We ran WC on wurtzite magnesium selenide (P6<sub>3</sub>mc) (+2.4% biaxial strain in (10-10), no Poisson relaxation) and found that its computed E<sub>g</sub>^dir is 2.327 eV. In the lab, unstrained MgSe (zinc blende, F-43m) shows a band gap of 4.05 eV (300 K). When Cu<sub>2</sub>GaAlTe<sub>4</sub> (I-4) is calculated with ωB97X, the computed E<sub>g</sub>^dir is 5.717 eV. In experiments on Cu2GaAlTe4 (alloy, I-42d), the band gap is 1.45 eV (nanostructure).